| compound | space group | case | method | remark | result | experimental value |
|---|---|---|---|---|---|---|
| F6ScTl | R-3 | at a pressure of 10 GPa | HISS | - | lowest optical phonon at the zone centre (negative if imaginary) 60.43 cm⁻¹ | - |
| Ag2Rh3Sb | P-3m1 | +2.4% (0001) biaxial strain | r2SCAN | without LO-TO splitting | highest zone-center phonon frequency 218 cm-1 | - |
| YNi3Si2 | Cmmm | - | PBEsol | - | bulk modulus 169 GPa | - |
| Ca2Ni2Ga | C2/m | - | PBEsol+DMFT | - | calculated band gap 0.00 eV | - |
| CaMg3Se4 | Cm | -3.6% uniaxial strain along [010] | vdW-DF3-opt1 | - | calculated smallest direct gap 2.484 eV | - |
| layered LiNbO2 | - | uniaxial [11-20] strain of +1% | PET-MAD-S 1.6+D3(BJ) (machine-learned potential) | - | mean lattice thermal conductivity at 300 K 14.64 W/(m K); lattice thermal conductivity across the c axis at 300 K 19.70 W/(m K); lattice thermal conductivity along the c axis at 300 K 4.523 W/(m K); mean lattice thermal conductivity at 300 K with a single isotope of each element 14.76 W/(m K) | - |
| BaN2Si | I-42d | - | PBEsol | - | volume 14.2 Å³/atom | BaN2Si (Cmce): volume 15.09 Å³/atom (150 K, diffraction) |
| MnNb3Ta2 | R-3m | - | r2SCAN+rVV10 | - | formation energy 0.08 eV/atom | - |
| BaGe2RuZn | I-4m2 | - | HSE06 | - | density of states within about 0.2 eV of the Fermi level 0.441 states/eV per atom | - |
| RbAu3Te2 | P-3m1 | - | r2SCAN | - | volume 34.1 Å³/atom | - |
| V2Ru3Zn | P4/mmm | - | BEEF-vdW | - | volume 13.8 Å³/atom | - |
| Au6BSn2 | Fm-3m | - | PET-OMat-S (machine-learned potential) | - | bulk modulus 106 GPa | - |
| wurtzite-kesterite Ag2S4SnZn | - | +1.5% (001) biaxial strain | PBEsol+D3 | - | calculated smallest direct gap 0.590 eV | - |
| Pd2Si4TiV | P4/mmm | - | PET-OMat-S (machine-learned potential) | - | volume 13.9 Å³/atom | - |
| MgTe7Zn6 | R3m | - | PET-OMat-S (machine-learned potential) | - | elastic constant C44 14.95 GPa; Poisson's ratio (Hill average) 0.307; longitudinal speed of sound in a polycrystal 3.485 km/s; transverse speed of sound in a polycrystal 1.839 km/s; elastic Debye temperature 196.5 K | - |
| Cd3ZnHgSe3Te2 | Cm | - | HSE06 | doubtful: it includes the strain energy of another functional's geometry | energy of mixing from Cd3Zn2Se3Te2 and Cd3Hg2Se3Te2 in the Cm structure -1.556 meV/atom | - |
| CoFeNi2 | P4/mmm | -1% (001) biaxial strain | PBEsol | - | density of states within about 0.2 eV of the Fermi level 0.738 states/eV per atom; mean Fermi velocity 3.344 10⁵ m/s; spin polarisation near the Fermi level -48.21 %; largest spin moment on one atom 2.692 μB; energy relative to the unstrained cell 2.115 meV/atom; mean in-plane stress, positive in tension -3.636 GPa | - |
| BeHgS4Zn2 | R3m | - | PBEsol | - | elastic Debye temperature 303.2 K | - |
| IrPS | P213 | - | HSE06 | - | formation energy -0.95 eV/atom | - |
| InTi8 | I4/mmm | - | PBEsol | - | density of states within about 0.2 eV of the Fermi level 1.223 states/eV per atom; shear modulus (Hill average) 48.78 GPa; Young's modulus (Hill average) 128.2 GPa; elastic constant C11 191.6 GPa; elastic constant C12 60.28 GPa; elastic constant C13 100.1 GPa | - |
| Cl2I2MgRb2 | I4/mmm | - | PBEsol | - | elastic Debye temperature 139.6 K | - |
| AlN3Sc2 | I4/mmm | +1% (001) biaxial strain | PBEsol | - | volume 10.5 Å³/atom | - |
| Nb2S5 | C2/c | - | PBEsol | doubtful: the gap is so narrow that the bands may be crossed or inverted | calculated smallest direct gap 0.118 eV | - |
| PtZnZr | P-62m | lattice fixed to that of ZrPtAl | PBEsol | - | mean distance to the nearest neighbour 2.678 Å; mean distance from the Zn site to its 4 nearest neighbours 2.614 Å | - |
| BrCa4ClP2 | P2/m | - | GAM | - | formation energy -1.30 eV/atom | - |
| AsGaInSb | P4mm | - | HSE06 | - | calculated band gap 0.00 eV | - |
| CuAu-type CuGaSe2 | - | - | LDA | - | volume 21.0 Å³/atom | CuGaSe2 (I-42d): volume 21.76 Å³/atom (293 K, diffraction) |
| wolframite InO4Ta | - | +6.75% [100]/[010] shear strain | r2SCAN | without LO-TO splitting | highest zone-center phonon frequency 829 cm-1 | unstrained InO4Ta (P2/c): highest zone-centre phonon 829 cm⁻¹ (powder, Raman scattering) |
| CdS3Te2Zn4 | Imm2 | - | PBEsol | - | calculated band gap 0.64 eV | - |
| ordered Rb0.5Li0.5Cl | P4/nmm | uniaxial [001] strain of +1.6% | PBEsol | without LO-TO splitting | highest zone-center phonon frequency 386 cm-1 | - |
| FeMoV2 | Fm-3m | - | LDA | - | lowest optical phonon at the zone centre (negative if imaginary) 230.3 cm⁻¹ | - |
| Cd2S3TeZn2 | R3m | -1% (0001) biaxial strain | r2SCAN | - | lattice constant a 4.035 Å; lattice constant c 41.13 Å; density 4.978 g/cm³; mean distance to the nearest neighbour 2.436 Å; shortest distance from S to its first shell of neighbours 2.320 Å; longest distance from S to its first shell of neighbours 2.520 Å | - |